{"compound": "ZnSiN2 (zinc silicon nitride)", "space_group": "No. 160", "system": "+3% equibiaxial strain in (10-10), other strain components zero", "method": "DFT-HSE06", "computed band gap Eg [eV]": 1.61}
{"compound": "CsBiF6 (cesium hexafluorobismuthate)", "space_group": "No. 148", "system": "(0001) biaxial strain, ε = -0.5%", "method": "DFT-PBE", "static dielectric constant": 5.9}
{"compound": "HfSn3O8", "space_group": "No. 115", "method": "DFT-PBEsol", "formation energy from the elements [eV atom⁻¹]": -2.11}
{"compound": "Na2MgCrF7 weberite", "method": "PBE+U", "average volume per atom [Å3/atom]": 12.9}
{"compound": "BaLaBiCl8", "space_group": "C2", "system": "-1% uniaxial strain along [010]", "method": "DFT-PBEsol", "lattice parameter a [angstrom]": 8.616, "cell parameter along the b axis [angstrom]": 12.47, "unit-cell parameter c [angstrom]": 5.385, "ρ_calc [g/cm^3]": 4.536, "average nearest-neighbor distance [angstrom]": 2.853, "shortest bond length from La to its first coordination sphere [angstrom]": 2.838}
{"compound": "InGaAl4N6", "space_group": "No. 8", "method": "DFT-PBEsol", "remark": "doubtful", "hole effective mass (harmonic mean over directions) [mₑ]": 0.702}
{"compound": "TiMoS3", "space_group": "No. 11", "method": "DFT-r2SCAN", "density of states within about 0.2 eV of the Fermi energy [states/eV per atom]": 0.366}
{"compound": "W2SSe3", "space_group": "No. 156", "system": "-0.5% [1-100] uniaxial strain", "method": "DFT-r2SCAN", "computed minimum vertical band gap [eV]": 1.448}
{"compound": "orthorhombic nickel germanide", "system": "+0.8% [100] uniaxial strain", "method": "DFT-PBEsol", "lattice parameter a [angstrom]": 5.372, "cell parameter along the b axis [angstrom]": 3.415, "unit-cell parameter c [angstrom]": 5.736, "ρ_calc [g/cm^3]": 8.290, "average nearest-neighbor distance [angstrom]": 2.328, "shortest bond length from Ge to its first coordination sphere [angstrom]": 2.328, "experiment": "NiGe (Pnma): a = 5.4, b = 3.45, c = 5.85 Å (powder, X-ray diffraction, on the paper's own axes)"}
{"compound": "rock-salt LaP", "space_group": "Fm-3m", "system": "-1.5% biaxial strain in the (001) plane", "method": "PBE+D3(BJ)", "lowest zone-center optical phonon frequency (negative if imaginary) [cm^-1]": 164.6}
{"compound": "PrMn3C2", "space_group": "No. 191", "method": "DFT-PBE", "remark": "doubtful", "ρ_calc [g/cm^3]": 8.475, "average nearest-neighbor distance [angstrom]": 2.156, "lattice parameter a [angstrom]": 5.209, "unit-cell parameter c [angstrom]": 2.750, "mean distance d_avg of the 4 nearest atoms from the Mn site [angstrom]": 2.037}
{"compound": "TiTaVSi6", "space_group": "No. 3", "system": "(100) biaxial strain, ε = +2%", "method": "DFT-r2SCAN", "computed band gap Eg [eV]": 0.00}
{"compound": "MnBi2S4", "system": "2D sheet", "method": "DFT (LDA)", "CBM depth below vacuum [eV]": 5.15}
{"compound": "La4InSnSi4", "space_group": "No. 83", "system": "at 3 GPa", "method": "DFT-PBE", "density of states within about 0.2 eV of the Fermi energy [states/eV per atom]": 0.448}
{"compound": "Ge3Sb4", "space_group": "I-43d", "method": "mBJ", "computed band gap Eg [eV]": 0.00}
{"compound": "FePtNi2", "space_group": "No. 25", "method": "vdW-DF", "density of states within about 0.4 eV of the Fermi energy [states/eV per atom]": 0.967, "spin polarization P close to the Fermi level [%]": -57.28, "largest local spin magnetic moment μ_spin [μ_B]": 3.186}
{"compound": "vacancy-ordered double perovskite cesium tin(IV) chloride", "space_group": "No. 225", "method": "r²SCAN+D3(BJ)", "average volume per atom [Å3/atom]": 30.5, "experiment": "volume = 30.97 Å³/atom (diffraction)"}
{"compound": "LaYAl2O6", "space_group": "No. 155", "method": "LAK", "formation energy from the elements [eV atom⁻¹]": -3.63}
{"compound": "Mo2SeTe3", "space_group": "No. 156", "system": "+1% [11-20] uniaxial strain", "method": "DFT (LDA)", "average volume per atom [Å3/atom]": 23.5}
{"compound": "CdCl2 (cadmium(II) chloride)", "space_group": "No. 166", "system": "(0001) biaxial strain, ε = +3%", "method": "PBE+D3", "conduction-band effective mass [mₑ]": 0.37}
{"compound": "D023 MnPd3", "space_group": "No. 139", "system": "opposite spins on successive (110) layers", "method": "DFT-PBE", "largest local spin magnetic moment μ_spin [μ_B]": 3.926, "E − EFM (FM-initialized reference) [meV per Mn atom]": -17.24, "experiment": "MnPd3 (tetragonal, I4/mmm): ordered moment = 4.1 μB (for Mn, 77 K)"}
{"compound": "Cd2CrO4", "space_group": "I4/mmm", "system": "at 10 GPa", "method": "PET-OMat-S (machine-learned potential)", "average volume per atom [Å3/atom]": 11.4}
{"compound": "InGaAl2Sb4", "space_group": "Pmm2", "system": "at 4 GPa", "method": "HSE06@PBE", "computed band gap Eg [eV]": 1.23}
{"compound": "CuSe (copper monoselenide)", "space_group": "No. 186", "method": "DFT-PBEsol", "formation energy from the elements [eV atom⁻¹]": -0.09, "experiment": "CuSe (P63/mmc): formation enthalpy = -39.5 kJ/mol (298 K)"}
{"compound": "YIn2AlN4", "space_group": "No. 119", "method": "PET-MAD-S 1.6 (machine-learned potential)", "formation energy from the elements [eV atom⁻¹]": -0.67}
{"compound": "KBiHf2O6", "space_group": "No. 121", "method": "LDA+U", "average volume per atom [Å3/atom]": 13.0}
{"compound": "Hf2N2O", "space_group": "No. 15", "method": "DFT-r2SCAN", "lattice parameter a [angstrom]": 9.515, "cell parameter along the b axis [angstrom]": 5.383, "unit-cell parameter c [angstrom]": 5.715, "ρ_calc [g/cm^3]": 10.77, "average nearest-neighbor distance [angstrom]": 2.077, "conventional unit cell angle β [°]": 122.3}
{"compound": "Al4TeSe2S", "system": "2D sheet, in-plane strain: +1.5%, biaxial", "method": "DFT (LDA)", "remark": "doubtful", "CBM depth below vacuum [eV]": 4.26}
{"compound": "ScGaN2", "space_group": "P3m1", "system": "on the lattice of ScInN2", "method": "SevenNet-0 (machine-learned potential)", "incompressibility [GPa]": 80}
{"compound": "FeNiB", "space_group": "No. 69", "method": "RPBE", "density of states within about 0.2 eV of the Fermi energy [states/eV per atom]": 0.751, "spin polarization P close to the Fermi level [%]": -17.48, "largest local spin magnetic moment μ_spin [μ_B]": 1.867}
{"compound": "Ba6In2NF", "space_group": "No. 225", "system": "-3.6% [001] uniaxial strain", "method": "DFT-PBEsol", "ρ_calc [g/cm^3]": 5.482, "average nearest-neighbor distance [angstrom]": 2.893, "shortest bond length from Ba to its first coordination sphere [angstrom]": 2.606, "first-shell Ba bond distance (max.) [angstrom]": 2.892, "mean transverse strain ε_trans [%]": 1.297}
{"compound": "4H-silicon carbide", "system": "(0001) biaxial strain, ε = -4.5%", "method": "DFT-PBEsol", "lowest zone-center optical phonon frequency (negative if imaginary) [cm^-1]": 185.4, "mean electronic dielectric constant ε∞": 7.126, "experiment": "unstrained SiC (4-layer polytype, P63mc): electronic permittivity = 6.56 (in the basal plane, long-wavelength limit of Cauchy fit to measured indices)"}